Computed values

Compound; Symmetry; System; Theory; Remark; Result; expt.
L12 Pb3La; -; -; rev-vdW-DF2; -; lowest optical phonon at the zone centre (negative if imaginary) 55.78 cm⁻¹; -
Hg4CdS5; R3m; -; PBEsol; -; energy of formation -0.26 eV/atom; -
Ga9ScLu2; P-3m1; -; RPBE; -; density of states within about 0.4 eV of the Fermi level 0.378 states/eV per atom; -
AlGaNAs; Pmm2; +2.25% biaxial strain in the (001) plane; AM05; -; density of states within about 0.2 eV of the Fermi level 0.128 states/eV per atom; -
GeSi3O8; P312; -; PBE; -; volume 16.7 Å³/atom; -
cubic BaSnO3; Pm-3m; -; PBEsol; -; volume 14.0 Å³/atom; volume 13.87 Å³/atom (diffraction)
CrSBr (chromium thiobromide); Pmmn; at 6 GPa; rev-vdW-DF2; -; computed band gap 0.00 eV; CrSBr (Pmmn) at ambient pressure: optical gap 1.37 eV (20 K, exciton resonance from polarised reflectance)
MoSe2 (molybdenum(IV) selenide); -; ultrathin sheet; PBE; -; work function 5.06 eV; -
SnHfO4; P4/mmm; -; r2SCAN; -; mean electron mass 0.26 m_e; -
Ni4Pt; C2/m; spins alternating (010) planes; PBE; doubtful: it includes the strain energy of another functional's geometry; energy relative to the ferromagnetic start 58.37 meV per Ni atom; -
Au4Hf3; R-3; on the lattice of Th3Au4; PBEsol; doubtful: a control may not isolate what it is meant to, or may not be quite as described; density of states within about 0.4 eV of the Fermi level 0.825 states/eV per atom; -
HgZnSSe; R3m; -; PW91; -; computed smallest direct gap 0.366 eV; -
AsGaAl2N4; Pm; -; PBEsol; doubtful: the gap is so narrow that the bands may be crossed or inverted; computed smallest direct gap 1.187 eV; -
ferroelectric sodium nitrite; -; -2.4% biaxial strain in the (100) plane; PBE+D4; -; volume 13.3 Å³/atom; unstrained NaNO2 (Imm2): volume 13.92 Å³/atom (diffraction)
TaW3C2; P63/mmc; -0.75% biaxial strain in the (10-10) plane; PET-OMat-S (machine-learned potential); -; volume 12.9 Å³/atom; -
hcp rhenium; -; at 2.5 GPa; PBE; -; "density of states within about 0.2 eV of the Fermi level 0.844 states/eV per atom; mean Fermi velocity 5.560 10⁵ m/s"; -